Computed values

According to PBE, tetragonal GdRu4Si3B (P4/nmm) has a maximum local magnetic moment of 6.95 μ_B, a magnitude of the spin polarisation P at the Fermi energy of 2 % and an energy change from FM to the most stable non-FM ordering of 0.0 meV per magnetic atom. At the r2SCAN+U level, hexagonal FeGaRh2O6 (P-6m2) shows a maximum local magnetic moment of 3.69 μ_B, a volume magnetization μ0M of 0.00 T and an energy change from FM to the most stable non-FM ordering of -275 meV per magnetic atom. According to r²SCAN, TiVO(PO4) (C2/c) has a maximum local magnetic moment of 2.09 μ_B, a volume magnetization μ0M of 0.00 T and an energy change from FM to the most stable non-FM ordering of -4 meV per magnetic atom. According to r²SCAN, hexagonal NaCuMnTe2 (P-6m2) has a maximum local magnetic moment of 4.20 μ_B, a volume magnetization μ0M of 0.00 T and an energy change from FM to the most stable non-FM ordering of -82 meV per magnetic atom. At the r²SCAN level, rhombohedral Mn6Be7 (R-3m) shows a maximum local magnetic moment of 2.86 μ_B, a volume magnetization μ0M of 0.00 T, a magnitude of the spin polarisation P at the Fermi energy of 0.0 % and an energy change from FM to the most stable non-FM ordering of -59 meV per magnetic atom. At the r2SCAN+U+rVV10 level, monoclinic FeCl2·2H2O (C2/m) shows a maximum local magnetic moment of 3.44 μ_B, a volume magnetization μ0M of 0.00 T and an energy change from FM to the most stable non-FM ordering of -2 meV per magnetic atom. Experiment gives it a saturation moment per atom of 0.4722 μB (in a saturating field, 4 K, static-field magnetization). According to r2SCAN+U, rutile manganese(IV) oxide has a maximum local magnetic moment of 2.52 μ_B, a volume magnetization μ0M of 0.00 T and an energy change from FM to the most stable non-FM ordering of -31.2 meV per magnetic atom. Experiment gives it an ordered moment of 2.34 μB (for Mn). At the r2SCAN+U level, tetragonal NiFeReO6 (P42nm) shows a maximum local magnetic moment of 3.96 μ_B, a volume magnetization μ0M of 0.37 T and an energy change from FM to the most stable non-FM ordering of -38 meV per magnetic atom. At the r²SCAN level, tetragonal La2Mn2O2S3 (I-4m2) shows a maximum local magnetic moment of 4.11 μ_B, a volume magnetization μ0M of 0.00 T and an energy change from FM to the most stable non-FM ordering of -159 meV per magnetic atom. At the PBE level, orthorhombic Fe2ScO4 (Imma) shows a maximum local magnetic moment of 3.30 μ_B, a volume magnetization μ0M of 0.07 T, a magnitude of the spin polarisation P at the Fermi energy of 10 % and an energy change from FM to the most stable non-FM ordering of -209 meV per magnetic atom. At the r2SCAN+rVV10 level, orthorhombic uranium nitride bromide (Pmmn) shows a maximum local magnetic moment of 1.61 μ_B, a volume magnetization μ0M of 0.00 T and an energy change from FM to the most stable non-FM ordering of -47 meV per magnetic atom. According to r²SCAN, monoclinic NiCoO4 (P2/m) has a maximum local magnetic moment of 0.84 μ_B, a volume magnetization μ0M of 0.00 T and an energy change from FM to the most stable non-FM ordering of -28 meV per magnetic atom.